Crystal & Symmetry & Case & Method & Remark & Result & lab value \\
\hline
hexagonal Sc2Co3Al & #194 & (10-11) face & r2SCAN & - & vacuum work function 3.25 eV & - \\
orthorhombic cerium monosilicide & #63 & - & r2SCAN & the magnetic order is undecided & site magnetic moment (max.) 1.01 Bohr magnetons; magnetization 0.28 T; absolute DOS spin polarization at EF 25 %; E(lowest non-FM order) − E(FM) 2 meV per magnetic atom & CeSi (orthorhombic FeB-type, Pnma): saturation moment per atom 0.875 μB (single crystal) \\
cubic Ba2TaMoO6 & #225 & - & r2SCAN+U & - & ρ_calc 7.71 g cm⁻³; energy relative to competing phases -72 meV atom⁻¹ & - \\
cubic BiIn3Te4 & #221 & H at an interstitial site (H_i) & r2SCAN+rVV10 & in a cell of 8 atoms & E_bind (single H interstitial) -0.74 eV; relaxation volume of one H interstitial 17.0 Å³ & - \\
Ni3Pt7B & Cmcm & - & r2SCAN & - & shear elastic modulus 61 GPa; E-modulus 169 GPa & - \\
monoclinic AgVF6 & #14 & - & r2SCAN & - & atomic volume 14.4 Å3/atom & - \\
Bi2Ge2S5 & P-3m1 & - & G0W0 from r2SCAN & - & calculated G0W0 band gap 1.01 eV & - \\
monoclinic Al2Te2Se & #9 & - & r2SCAN+rVV10 & - & shear elastic modulus 20 GPa; E-modulus 48 GPa & - \\
monoclinic Li2FeAlO4 & #10 & - & r2SCAN+U & - & calculated minimum direct band gap 2.03 eV & - \\
orthorhombic TiSiO2F4 & #67 & - & HSE06 & - & formation energy per atom -3.25 eV atom⁻¹ & - \\
Hf8Cd2Al2N5 & P3m1 & - & PBEsol, for its lowest face & - & surface energy 0.85 J/m²; work function Φ 4.44 eV & - \\
L11 PtAg & - & - & r2SCAN & - & formation energy per atom -0.08 eV atom⁻¹ & - \\
CaBi2Ta2O9 & Cmc21 & - & r2SCAN & - & incompressibility 83 GPa & - \\
tetragonal Sc3Cu5 & #123 & - & r2SCAN & - & ρ_calc 6.11 g cm⁻³; energy relative to competing phases 15 meV atom⁻¹; cohesive energy per atom 4.18 eV atom⁻¹; DOS(EF) 0.57 per eV per atom & - \\
Cd2InGaGe2N6 & Pna21 & - & r2SCAN & - & atomic volume 13.2 Å3/atom & - \\
triclinic Mg3Fe8Ti(SO4)8F8 & #1 & - & r2SCAN+U & the magnetic order is undecided & site magnetic moment (max.) 3.49 Bohr magnetons; magnetization 0.03 T; E(lowest non-FM order) − E(FM) -15 meV per magnetic atom & - \\
monoclinic nickel molybdate & #13 & - & r2SCAN+U+rVV10 & - & site magnetic moment (max.) 1.68 Bohr magnetons; magnetization 0.00 T; E(lowest non-FM order) − E(FM) -3 meV per magnetic atom & NiMoO4 (C2/m): ordered moment 1.62 μB (for Ni, 1.5 K, neutron powder diffraction) \\
rhombohedral Zr7WB16 & #166 & - & r2SCAN & - & atomic volume 10.1 Å3/atom & - \\
CdAs2O6 & P63/mcm & - & r2SCAN+rVV10 & - & formation energy per atom -1.47 eV atom⁻¹ & - \\
monoclinic ScIn5GaAl5O18 & #8 & - & r2SCAN & - & formation energy per atom -2.61 eV atom⁻¹ & - \\
tetragonal CsTi2OTe2 & #123 & (0 0 1) face & r2SCAN+rVV10 & - & vacuum work function 1.42 eV & - \\
Ti2Nb4N3Cl5F & Pc & - & r2SCAN+D4 & - & net magnetic moment μ 0.00 μB/atom & - \\
tetragonal Al8Sb3As5 & #111 & neutral vacant Al site (Va_Al), Al-rich limit & r2SCAN+rVV10 & - & formation energy 3.19 eV & - \\
Na3LiBa4Te4F4 & P-42m & - & r2SCAN+rVV10 & - & net magnetic moment μ 0.00 μB/atom & - \\
hexagonal SrLaCu4 & #191 & - & r2SCAN & - & atomic volume 21.5 Å3/atom & - \\
trigonal Sr3TeSe2 & #164 & - & r2SCAN+rVV10 & - & calculated energy gap 2.12 eV & - \\
monoclinic YMgSiO4F & #15 & - & r2SCAN+rVV10 & - & net magnetic moment μ 0.00 μB/atom & - \\
orthorhombic Sr2VSbO6 & #33 & - & HSE06 & - & atomic volume 17.1 Å3/atom & - \\
tetragonal Zr2TaSi2 & #127 & - & PBEsol & - & shear elastic modulus 115 GPa; E-modulus 282 GPa & - \\
tetragonal silicon ditelluride & #82 & B substitutional on Si (B_Si) & the study of a defect (r2SCAN, against HSE06's band edges, with one trapped carrier's self-interaction removed) & - & dopant formation energy at mid-gap 0.84 eV & - \\
hexagonal ZrMo2C3 & #194 & - & LDA & - & atomic volume 10.7 Å3/atom & - \\
orthorhombic K2PdAs2S5 & #63 & (0 2 1) face & r2SCAN & perhaps lowered by a distortion & surface energy per unit area 0.20 J/m² & - \\